Experimentally, ZrN (Fm-3m) has a volume of 11.99 Å³/atom (diffraction). Calculations on rock-salt ZrN in Fm-3m with r²SCAN yield a mean atomic volume of 12.1 Å³ per atom. With PBEsol, we obtain for monoclinic ordered Mg$_{3}$Sb$_{0.5}$As$_{1.5}$ in Cm, #8 a mean atomic volume of 22.2 Å³ per atom. Experiment gives unstrained Ir (Fm-3m) a volume of 14.15 Å³/atom (diffraction). With r²SCAN, we obtain for fcc Ir (-1.5% biaxial strain in the (001) plane) a mean atomic volume of 13.9 Å³ per atom. Calculations on Nb$_{2}$SC MAX phase in P6$_{3}$/mmc, #194 with PBE yield a mean atomic volume of 13.9 Å³ per atom. Experimentally, Ag (P63/mmc) has a volume of 18.04 Å³/atom (diffraction). With PET-MAD-S 1.6 (machine-learned potential), we obtain for 4H-Ag (started as P63/mmc) a mean atomic volume of 17.5 Å³ per atom. Experimentally, ScBO3 (R-3c) at ambient pressure has a volume of 9.93 Å³/atom (diffraction). Calculations on calcite-type ScBO$_{3}$ (at 1.5 GPa) with PBEsol yield a mean atomic volume of 9.9 Å³ per atom. With r²SCAN, we obtain for monoclinic AgAl$_{5}$ in P2/m, #10 a mean atomic volume of 16.2 Å³ per atom. In experiments on SrGa4 (I4/mmm), the volume is 21.22 Å³/atom (120 K, diffraction). With r²SCAN+D3(BJ), we obtain for tetragonal SrGa$_{4}$ in I4/mmm, #139 a mean atomic volume of 20.6 Å³ per atom. Calculations on hexagonal ordered Si$_{0.5}$Sn$_{0.5}$ in P6$_{3}$mc, #186 (+2.25% biaxial strain in the (0001) plane) with LDA yield a mean atomic volume of 26.8 Å³ per atom. Measurements on HfN (Fm-3m) find a volume of 11.53 Å³/atom (diffraction). With PBE, we obtain for rock-salt HfN a mean atomic volume of 11.7 Å³ per atom. With PBE, we obtain for tetragonal ZrNbC$_{2}$ in P4/mmm, #123 (1 + 1 superlattice) a mean atomic volume of 12.0 Å³ per atom. With PBEsol, we obtain for zinc-blende BeS in F$\bar{4}$3m, #216 (+3% uniaxial strain along [111]) a mean atomic volume of 14.4 Å³ per atom.